DFT results

LaCrPO6 [Cc], temperature: 300, mass of: P, mass: 121.8; Boltzmann equation in r2SCAN+U, with P's mass set to 121.8 (remark: without scattering by spins); directionally averaged κ_L at 300 K from the r2SCAN+U phonon BTE with one element's mass altered 3.68 W/m·K; κ_L along the highest-κ_L direction with one element's mass modified (BTE, r²SCAN+U, 300 K) 4.22 W/m·K; lattice thermal conductivity along the least conductive direction at 300 K (BTE, r2SCAN+U, atomic mass of one element modified) 2.92 W/m·K; ratio of κ_ph in the most conductive direction to that in the least conductive at 300 K with one element assigned a different mass (BTE, r2SCAN with Hubbard U) 1.44; average isotopically pure lattice thermal conductivity at 300 K (BTE, r2SCAN+U, atomic mass of one element modified) 3.68 W/m·K; κ_L along a at 300 K (r2SCAN+U BTE, one element's mass changed) 4.22 W/m·K
CaMnF6 [R-3]; r2SCAN meta-GGA; crystal density 3.13 g/cm^3; ΔE vs. competing phases -38 meV atom⁻¹; cohesive energy (E_coh) 4.62 eV atom⁻¹ [measured: density = 3.07 g/cm³ (LiSbF6 type, powder, X-ray density)]
LiErSn [P63mc]; r2SCAN, from the optical spectrum; Drude plasma frequency 1.94 eV
Ga2AlN3 [Cmc21]; r2SCANh; calculated band gap 3.98 eV [measured: Ga2AlN3 (alloy, P63mc): band gap = 4.09 eV (film, photoluminescence peak)]